Computed values

## niobium ruthenium silicide (NbRu5Si4) in P4/mmm, no. 123, (110) surface, t_film = 6.2 Å
optB88-vdW results
work function: 5.01 eV

## zirconium titanium vanadium nitride (Zr2Ti3V3N4) in Pm, no. 6
PBEsol results
density of states within about 0.4 eV of the Fermi level: 0.634 states/eV per atom

## Rh-Pt compound RhPt5 in Cmmm, no. 65, (100) surface, t_film = 7.8 Å
r2SCAN results
density of states within about 0.2 eV of the Fermi level: 1.612 states/eV per atom

## SnPb4SSe4 (110) in C2/m, no. 12, t_film = 8.1 Å
MS-PBEl results
electron affinity: 3.45 eV

## Ti6C2O in P42/mnm, no. 136, B_C defect, x_B = 12.5%
r2SCAN results
lattice constant a: 4.997 Å
lattice constant c: 9.281 Å
mean distance from the doped site to its 6 nearest neighbours: 2.160 Å
change in volume per atom: 0.855 %

## U3H2O10 in P-1, no. 2
HSE06 results
computed widest gap near the Fermi level: 3.969 eV
computed gap between filled and empty levels: 3.969 eV

## Ir4Ni4Pd in I4/mmm
HSEsol results
computed band gap: 0.00 eV

## AgBr, (110) film, about 14 Å thick, with Cs for the outermost Ag
PBEsol results
work function: 6.63 eV

## Ru-Rh-Zn-Sn compound RuRhZnSn in F-43m, no. 216, Al_Zn defect, substituted fraction x = 1/8
PBEsol results
substitution energy: -1.18 eV

## gallium aluminum antimonide (GaAl2Sb3) in Cc, no. 9, Hg_Ga defect, substituted fraction x = 1/6
PBEsol results
computed widest gap near the Fermi level: 0.725 eV
computed gap between filled and empty levels: 0.000 eV

## U2Ir2In in P4/mbm, (100) surface, 3.8 Å film
TM results
magnetic moment: 0.89 μB/atom

## hexagonal GeSb4Te7 in P-3m1, no. 164, Se_Sb defect (site 1 of 2), substituted fraction x = 1/16
rVV10 results
substitution energy: 1.12 eV

## cadmium sulfide (CdS) in Cm, no. 8
r2SCAN results
volume: 25.5 Å³/atom
experiment: CdS (F-43m): volume 24.81 Å³/atom (diffraction)

## ZrHfO2Se2 in Pmm2, no. 25, neutral Hf_Zr defect, cell size N_atoms = 24
PBEsol results
computed widest gap near the Fermi level: 0.678 eV
computed gap between filled and empty levels: 0.678 eV

## Zr-Pt-Al-Bi compound Zr2Pt2AlBi in I-42d, no. 122, (110) surface, t_film = 4.5 Å
optB88-vdW results
remark: doubtful: it includes the strain energy of another functional's geometry
surface energy: 1.68 J/m2

## NiC2O4 in P21/c, no. 14, Cu_Ni defect, substituted fraction x = 1/4
r2SCAN+rVV10 results
remark: not the ground state; doubtful
net spin moment of the cell: 5 μB
largest spin moment on one atom: 1.701 μB

## BiSb3Ge2O10 in P1
r2SCAN results
hole mass (harmonic mean over directions): 2.481 m_e
energy of mixing from Bi2GeO5 and Sb2GeO5 in the Cmc21 structure: -4.924 meV/atom

## Sc3As2Te in P63/mmc, no. 194, P_Te defect, substituted fraction x = 1/8
PET-OMAD-S (machine-learned potential) results
substitution energy: 0.24 eV

## Sc2NiAg in P4/mmm
r2SCAN results
density of states within about 0.2 eV of the Fermi level: 0.688 states/eV per atom
mean Fermi velocity: 5.167 10⁵ m/s

## A15 InNb3, Ir_In defect, substituted fraction x = 1/8
optB88-vdW results
density of states within about 0.4 eV of the Fermi level: 1.192 states/eV per atom

## sigma-Ni2P2O7 in P21/c, no. 14
BEEF-vdW results
remark: not the ground state
largest spin moment on one atom: 1.653 μB

## sodium chromium fluoride (NaCrF6) in Fm-3m, no. 225
r2SCAN results
remark: doubtful: the run may have ended in a false, metastable or unconverged electronic or spin state
density of states within about 0.2 eV of the Fermi level: 0.969 states/eV per atom

## titanium vanadium oxide (TiVO3) in R3c, no. 161
r2SCAN results
remark: not the ground state
magnetic moment: 0.60 μB/atom

## Sr2Pt2AlGa3Si2 in C2
r2SCAN results
density of states within about 0.4 eV of the Fermi level: 0.370 states/eV per atom
energy of mixing from SrPtAl2Si and SrPtGa2Si in the I4mm structure: 4.718 meV/atom

## SnZrCa2PN3 in Pm, no. 6
MACE-MPA-0 (machine-learned potential) results
volume: 15.7 Å³/atom

## ordered In0.8Ga0.2Te (010) in Immm, no. 71, t_film = 9.2 Å
PBEsol results
remark: doubtful
density of states within about 0.2 eV of the Fermi level: 0.344 states/eV per atom

## TiTa3Mo4 in P4/mmm, neutral Mo-on-Ti antisite, 32-atom cell, from the pure elements
r2SCAN+SOC results
remark: doubtful: it includes the strain energy of another functional's geometry
formation energy: -0.30 eV

## indium gold germanide (InAu7Ge2) in I4/mmm, no. 139
r2SCAN+SOC results
density of states within about 0.4 eV of the Fermi level: 0.351 states/eV per atom

## BiAlTe3 in P21/m, (010) surface, 4.1 Å film
MS0 results
remark: doubtful: it includes the strain energy of another functional's geometry
surface energy: 0.17 J/m2

## K2NaIrH6 in Fm-3m, Ti substituting for Ir, 1 in 4
AK13 results
net spin moment of the cell: 1 μB
largest spin moment on one atom: 0.931 μB

## ordered Sn0.8Ge0.2Te (11-20) in R-3m, no. 166, t_film = 4.4 Å
r2SCAN results
remark: doubtful: it includes the strain energy of another functional's geometry
surface energy: 0.18 J/m2

## TaWGe in P-62m, (10-10) surface, 18.3 Å film
v2-sregTM results
density of states within about 0.2 eV of the Fermi level: 0.471 states/eV per atom